At the DFT-PBEsol level, LiS (P-1) shows a computed direct band gap of 1.814 eV.
According to DFT-PBEsol, Zr2C (zirconium carbide) (R-3m, no. 166) has a product of resistivity and electron mean free path in the ab plane of 12.93 10⁻¹⁶ Ω m² and an out-of-plane (c-axis) ρλ product of 22.04 10⁻¹⁶ Ω m².
According to WC, ordered V4Mo0.5W0.5Al (I4/mmm, no. 139) has a computed bandgap energy of 0.00 eV.
According to MACE-MPA-0 (machine-learned potential), In3BAsSb3 (Pm) has an isotropic shear modulus μ (Hill approximation) of 14.57 GPa, a Young's modulus (Voigt–Reuss–Hill average) of 39.52 GPa, a Voigt-Reuss-Hill Poisson ratio ν_VRH of 0.356, a H_V (empirical estimate) of 2.200 GPa, a longitudinal sound velocity v_l (polycrystalline) of 3.424 km s⁻¹ and a v_t (polycrystal) of 1.619 km s⁻¹.
According to DFT-r2SCAN, ordered Mg0.5Zn0.5 (Cmmm, no. 65) has an a-axis length of 6.493 angstrom, a b lattice parameter of 7.032 angstrom, a cell parameter along the c axis of 3.051 angstrom, a ρ of 4.276 g cm⁻³ and a mean distance to the closest neighbouring atom of 2.746 angstrom.
At the DFT-r2SCAN level, Sr2Pd3O5 (strontium palladium oxide) (Cmmm, no. 65) shows a computed bandgap energy of 0.00 eV.
At the TASK level, ordered In0.25Al0.75P0.25As0.75 (Pmm2, no. 25) shows a computed direct band gap of 2.304 eV.
At the MVS level, Ga2Al2As3Sb (Amm2) shows an effective mass of electrons of 0.16 m0.
At the PET-OMat-S (machine-learned potential) level, Ba2STe (P4/mmm) shows a volume of 39.5 Å^3/atom.
At the PET-OMAD-S (machine-learned potential) level, ordered Ba0.5Sr0.5Ge2Sb2 (P2/m, no. 10) (remark: doubtful: it includes the strain energy of another functional's geometry) shows a formation enthalpy of -0.30 eV atom⁻¹.
According to vdW-DF3-opt2, InGaTe (indium gallium telluride) (P3m1, no. 156) (+2% strain applied along the [0001] axis) has a density of electronic states g(E) within roughly 0.2 eV on either side of the Fermi level of 0.288 states/eV per atom and an avg. Fermi velocity v_F of 7.630 10⁵ m/s.
According to PET-OMat-S (machine-learned potential), Rh10SnPb (C2/m) (-1% uniaxial strain along [100]) has a min. optical phonon freq. at Γ (imag. as negative) of 69.66 cm^-1.
At the PET-MAD-S 1.6 (machine-learned potential) level, VNb2CN2 (I4/mmm) shows an isotropic shear modulus μ (Hill approximation) of 107.7 GPa, a Young's modulus (Voigt–Reuss–Hill average) of 283.0 GPa, a C11 of 423.2 GPa, a C12 of 311.9 GPa, a C13 of 107.2 GPa and a C33 of 417.9 GPa.
Experiment gives Si0.5Ge0.5 (diamond-type random alloy, Fd-3m) a highest zone-centre phonon of 490 cm⁻¹ (film, 300 K, Raman scattering). According to PET-OMat-S (machine-learned potential), ordered Si0.5Ge0.5 (R-3m, no. 166) (biaxially strained by +2% in the (11-20) plane) (remark: without LO-TO splitting) has a highest phonon wavenumber at q = 0 (without LO–TO splitting) of 465 cm^-1.
At the PET-OMAD-S (machine-learned potential) level, the Ti-In-Ga compound Ti3InGa2 (P4/mmm, no. 123) shows a formation enthalpy of -0.42 eV atom⁻¹.
At the DFT-HSE06 level, CaB2O4 (Cccm, no. 66) shows a computed bandgap energy of 7.35 eV.
At the DFT-r2SCAN level, Ta2Ni (P4/nmm) shows a density of electronic states g(E) within roughly 0.2 eV on either side of the Fermi level of 0.896 states/eV per atom.
According to DFT-r2SCAN, Zr3N2 (R-3c) has a volume of 14.5 Å^3/atom.
At the RS-DDH level, Tl2ICl (Amm2) (-1% biaxial strain in the (001) plane) shows a computed bandgap energy of 2.51 eV.
At the DFT-r2SCAN level, HgZn2S2Te (P3m1, no. 156) shows a volume of 24.4 Å^3/atom.
According to SevenNet-l3i5 (machine-learned potential), PdAu3N (Pm-3m) has a formation enthalpy of 0.61 eV atom⁻¹.
According to optB86b-vdW, ordered Co2Si0.5Ge0.5 (P4/mmm, no. 123) (remark: doubtful) has a DOS spin polarization near E_F of -17.76 % and a highest spin magnetic moment among all atomic sites of 0.188 μB.
At the DFT-HSE06 level, Be2CdZn2S5 (beryllium cadmium zinc sulfide) (R3m, no. 160) ((11-20) biaxial strain, ε_∥ = +3%, ε_⊥ = 0) shows a computed bandgap energy of 2.89 eV.
According to r2SCAN+rVV10, Ba2GaTaO6 (Fm-3m) (remark: doubtful) has an effective mass of electrons of 1.21 m0.